Computed values

In experiments on ZrS2 (P-3m1), the bulk modulus is 32.7 GPa (powder, synchrotron XRD without pressure medium). With r2SCAN+rVV10, we obtain for 1T-ZrS2 [P-3m1] a K0 of 37 GPa. With r²SCAN, we obtain for Sc2Ni2Ge3 [Cmcm] a K0 of 126 GPa. Calculations on ErBi2O4I [P4/mmm, #123] with r²SCAN yield a K0 of 75 GPa. Calculations on Zn3N2 [Ia-3] with r²SCAN yield a K0 of 152 GPa. With r2SCAN+rVV10, we obtain for La5ZnTe4 [I4/m, #87] a K0 of 57 GPa. With r²SCAN, we obtain for Mn5Ga [C2/m] a K0 of 82 GPa. Calculations on Ge7Si [P-43m, #215] with r2SCAN+rVV10 yield a K0 of 77 GPa. With LDA, we obtain for Y3SiN2 [P63/mmc] a K0 of 135 GPa. Calculations on DyPtIn [P-62m, #189] with r²SCAN yield a K0 of 112 GPa. Calculations on K8SrPb3Cl16 [C2/m, #12] with r2SCAN+rVV10 yield a K0 of 21 GPa. Calculations on DyRu2P2 [I4/mmm] with r²SCAN yield a K0 of 178 GPa. Calculations on CaCu2Ge2 [I4/mmm, #139] with r²SCAN yield a K0 of 88 GPa. Calculations on Rb2Cu2ZrTe4 [C222, #21] with r2SCAN+rVV10 yield a K0 of 28 GPa. Calculations on NdNi2Al3 [P6/mmm, #191] with r²SCAN yield a K0 of 117 GPa. With r2SCAN+rVV10, we obtain for ScRuSi [P-62m] a K0 of 173 GPa. Calculations on Hf2TaMn3 [P4/mmm, #123] with r²SCAN yield a K0 of 149 GPa. With r²SCAN, we obtain for Ba8Sr23VO32 [P4/mmm] a K0 of 88 GPa. Calculations on TiSn15Te16 [Im-3m, #229] with r2SCAN+rVV10 yield a K0 of 39 GPa. With r2SCAN+rVV10, we obtain for Mn2HfS6 [P-3m1, #164] a K0 of 38 GPa. Calculations on Hg2CdSe2S [Cm, #8] with r2SCAN+rVV10 yield a K0 of 56 GPa. With r2SCAN+rVV10, we obtain for ScAl2B6 [P6/mmm] a K0 of 200 GPa. With r²SCAN, we obtain for Cd2P2O7 [C2/m, #12] a K0 of 121 GPa. When PbS (Fm-3m) is measured, the bulk modulus is 62.8 GPa (rocksalt (B1)). With r²SCAN, we obtain for galena (PbS) [Fm-3m, #225] a K0 of 58 GPa. With r²SCAN, we obtain for Sr3AlO4F [I4/mcm, #140] a K0 of 100 GPa.